With DFT-PBE, we obtain for trigonal Li3LaPBi (P3m1) a bulk modulus of 45 GPa.
Calculations on LaLuAl2O6 (P21/c) with SevenNet-l3i5 (machine-learned potential) yield a bulk modulus of 116 GPa.
With PET-MAD-S 1.6+D3(BJ) (machine-learned potential), we obtain for orthorhombic In2Sc3YN6 (Pmm2) a bulk modulus of 190 GPa.
With MACE-MPA-0 (machine-learned potential), we obtain for cubic HfPbSr2O6 (Fm-3m) a bulk modulus of 144 GPa.
Calculations on orthorhombic CuCdMgO3 (Cmcm) with PET-OMat-S (machine-learned potential) yield a bulk modulus of 107 GPa.
With DFT-PBEsol, we obtain for tetragonal ordered Si0.25Ge0.75 (P-4m2) a bulk modulus of 74 GPa.
With PET-MAD-S 1.6 (machine-learned potential), we obtain for cubic HfMg4N4 (P-43m) a bulk modulus of 132 GPa.
With DFT-PBEsol, we obtain for cubic gold (Fm-3m) a bulk modulus of 173 GPa. Experiment gives it a bulk modulus of 173.2 GPa (300 K).
Calculations on rhombohedral Sn2CdMgO6 (R3) with DFT-PBEsol yield a bulk modulus of 145 GPa.
With MACE-MPA-0 (machine-learned potential), we obtain for trigonal HgLiB2C2 (P-3m1) (remark: doubtful: it relaxed to a cell whose proportions differ from the given one's by over 8%) a bulk modulus of 96 GPa.
With MACE-MPA-0 (machine-learned potential), we obtain for tetragonal Ga2PtFeLa (I-4m2) a bulk modulus of 79 GPa.
With MACE-MPA-0 (machine-learned potential), we obtain for monoclinic PtTa3Si4 (Pm) (remark: doubtful: it relaxed to a cell whose proportions differ from the given one's by over 8%) a bulk modulus of 193 GPa.
With PBEsol+D3, we obtain for NaCsGeBr6 (F-43m) a bulk modulus of 18 GPa.
With PET-OMat-S (machine-learned potential), we obtain for tetragonal PdCo2Mn (P4mm) a bulk modulus of 153 GPa.
Calculations on trigonal Zn2HgCdS4 (P3m1) with Stillinger-Weber (force field) yield a bulk modulus of 83 GPa.
Calculations on hexagonal LiY6Al (P-6m2) with PET-MAD-S 1.6 (machine-learned potential) yield a bulk modulus of 39 GPa.
Calculations on orthorhombic AlRe2Y2Sb (Amm2) with SevenNet-l3i5 (machine-learned potential) yield a bulk modulus of 127 GPa.
Calculations on trigonal Ga2Al3YN6 (P3m1) with MACE-MPA-0 (machine-learned potential) yield a bulk modulus of 209 GPa.
With EAM (force field), we obtain for monoclinic Cu3Ni2 (C2/m) a bulk modulus of 155 GPa.
With MACE-MPA-0 (machine-learned potential), we obtain for L10 CuNi a bulk modulus of 152 GPa.
Calculations on zinc-blende cadmium(II) telluride (F-43m) (in the HgTe lattice) with DFT-r2SCAN yield a bulk modulus of 39 GPa. As measured, unstrained CdTe (zincblende, F-43m) has a bulk modulus of 42 GPa.
With DFT-PBEsol, we obtain for zinc-blende gallium bismide a bulk modulus of 42 GPa.
With PET-MAD-S 1.6 (machine-learned potential), we obtain for trigonal Nb2TaHf3C6 (P-3m1) a bulk modulus of 249 GPa.
With DFT-r2SCAN, we obtain for face-centered cubic titanium a bulk modulus of 112 GPa. Experiment gives Ti (P63/mmc) a bulk modulus of 105 GPa.